Q: What does HSE06 give for Ge2 Na4 Se6 Sr1 (C2, #5)?
A: The calculated E_g (direct) is 3.27 eV and the calculated band-gap energy (incl. SOC) is 3.05 eV.

Task: estimate the HSE06 result for Ce1 O5 Se1 (C2/c, #15).
Answer: calculated E_g (direct) 3.77 eV, calculated band-gap energy (incl. SOC) 3.68 eV and calculated minimum direct band gap with spin-orbit coupling 3.68 eV

Q: What does HSE06 give for hexagonal RbMgF3 (P63/mmc)?
A: The calculated E_g (direct) is 9.30 eV and the calculated band-gap energy (incl. SOC) is 9.30 eV.

Q: What does r2SCAN+U+rVV10 give for Br5 Fr2 Mn1 (I4mm, #107)?
A: The calculated E_g (direct) is 0.82 eV and the calculated band-gap energy (incl. SOC) is 0.44 eV.

Task: estimate the HSE06 result for K2PbCu(NO2)6 (Fmmm).
Answer: calculated E_g (direct) 2.30 eV and calculated band-gap energy (incl. SOC) 2.13 eV

Q: What does HSE06 give for Cu(NO3)2 (P-1)?
A: The calculated E_g (direct) is 3.45 eV.

Q: What does HSE06 give for K3 Se8 Tb3 Th1 (R-3m, #166) (remark: 4f levels left out)?
A: The calculated E_g (direct) is 2.75 eV, the calculated band-gap energy (incl. SOC) is 2.59 eV and the calculated minimum direct band gap with spin-orbit coupling is 2.59 eV.

Task: estimate the HSE06 result for Mn1 O24 P6 V3 (P1, #1).
Answer: calculated E_g (direct) 2.11 eV

Task: estimate the HSE06 result for Sr4P2O (P21/m).
Answer: calculated E_g (direct) 1.03 eV and calculated band-gap energy (incl. SOC) 1.03 eV

Task: estimate the HSE06 result for C7H7Cl2CuNO (P-1, #2).
Answer: calculated E_g (direct) 3.12 eV

Q: What does HSE06 give for Hf3 N2 O3 (Cm, #8)?
A: The calculated E_g (direct) is 4.64 eV, the calculated band-gap energy (incl. SOC) is 4.38 eV and the calculated minimum direct band gap with spin-orbit coupling is 4.59 eV.

Task: estimate the r2SCAN+rVV10 result for Cs1 Hg1 Te1 (Immm, #71).
Answer: calculated E_g (direct) 0.73 eV and calculated band-gap energy (incl. SOC) 0.70 eV

Task: estimate the HSE06 result for Br1 Cl6 Mo1 Rb2 (P1, #1).
Answer: calculated E_g (direct) 1.06 eV

Q: What does HSE06 give for As1 Au2 Fr1 (Cmcm, #63)?
A: The calculated E_g (direct) is 1.58 eV, the calculated band-gap energy (incl. SOC) is 1.46 eV and the calculated minimum direct band gap with spin-orbit coupling is 1.60 eV.

Q: What does HSE06 give for Na2 Pb3 Pu1 S6 (C2/m, #12)?
A: The calculated E_g (direct) is 1.39 eV.

Task: estimate the HSE06 result for Ca1 F6 Ir1 (C2/m, #12).
Answer: calculated E_g (direct) 2.19 eV

Q: What does HSE06 give for Be2 H2 K1 P1 (Cmcm, #63)?
A: The calculated E_g (direct) is 3.53 eV and the calculated band-gap energy (incl. SOC) is 3.34 eV.

Q: What does HSE06 give for Cu2 Ga2 S1 Se3 (C2, #5)?
A: The calculated E_g (direct) is 1.54 eV and the calculated band-gap energy (incl. SOC) is 1.53 eV.
In the lab, CuGaS0.5Se1.5 (alloy, I-42d) shows an optical gap of 1.67 eV (absorption) and a band gap of 1.87 eV (experimental value quoted from Samanta).

Q: What does HSE06 give for Br1 Cl6 K2 Mo1 (P1, #1)?
A: The calculated E_g (direct) is 1.39 eV.

Q: What does HSE06 give for As4 Ca3 P2 Sr3 (P-62m, #189)?
A: The calculated E_g (direct) is 1.69 eV and the calculated band-gap energy (incl. SOC) is 0.67 eV.

Q: What does GW (G0W0@r2SCAN) give for S1 V1 (Cmcm, #63)?
A: The calculated E_g (direct) is 1.57 eV, the calculated band-gap energy (incl. SOC) is 1.54 eV, the quasiparticle weight at the valence band maximum is 0.67 and the quasiparticle weight at the conduction band minimum is 0.69.

Q: What does HSE06 give for La3 O14 Ti4 Y1 (R-3m, #166)?
A: The calculated E_g (direct) is 4.48 eV and the calculated band-gap energy (incl. SOC) is 4.47 eV.

Q: What does HSE06 give for C8H2Br4S2 (C2/c, #15)?
A: The calculated E_g (direct) is 3.44 eV and the calculated band-gap energy (incl. SOC) is 3.29 eV.

Task: estimate the HSE06 result for K1 O8 S2 V1 (C2/m, #12).
Answer: calculated E_g (direct) 3.25 eV

Q: What does GW (G0W0@r2SCAN) give for F11 Na1 Zn1 Zr2 (C2/m, #12)?
A: The calculated E_g (direct) is 10.63 eV, the quasiparticle weight at the valence band maximum is 0.80, the quasiparticle weight at the conduction band minimum is 0.84, the calculated band-gap energy (incl. SOC) is 10.57 eV and the calculated minimum direct band gap with spin-orbit coupling is 10.62 eV.

Task: estimate the HSE06 result for H7 O9 P3 Rb2 (P-1, #2).
Answer: calculated E_g (direct) 8.13 eV and calculated band-gap energy (incl. SOC) 8.12 eV

Task: estimate the HSE06 result for orthorhombic KNbO3.
Answer: calculated E_g (direct) 4.36 eV and calculated band-gap energy (incl. SOC) 3.41 eV

Q: What does r2SCAN+rVV10 give for At6 Li2 U1 (P-31m, #162)?
A: The calculated E_g (direct) is 0.92 eV and the calculated band-gap energy (incl. SOC) is 0.46 eV.

Q: What does HSE06 give for Cl3 Er2 N1 (C2/m, #12) (remark: 4f levels left out)?
A: The calculated E_g (direct) is 3.77 eV.

Task: estimate the r²SCAN result for orthorhombic Eu2SiO4.
Answer: calculated E_g (direct) 0.32 eV
As measured, Eu2SiO4 (P21/c) has a band gap of 2.5 eV (295 K, optical absorption edge).

Q: What does HSE06 give for F8 Gd1 Li2 Nd1 (I-4, #82) (remark: 4f levels left out)?
A: The calculated E_g (direct) is 9.96 eV.

Task: estimate the HSE06 result for Se3 Ti2 (P-31c, #163).
Answer: calculated E_g (direct) 0.93 eV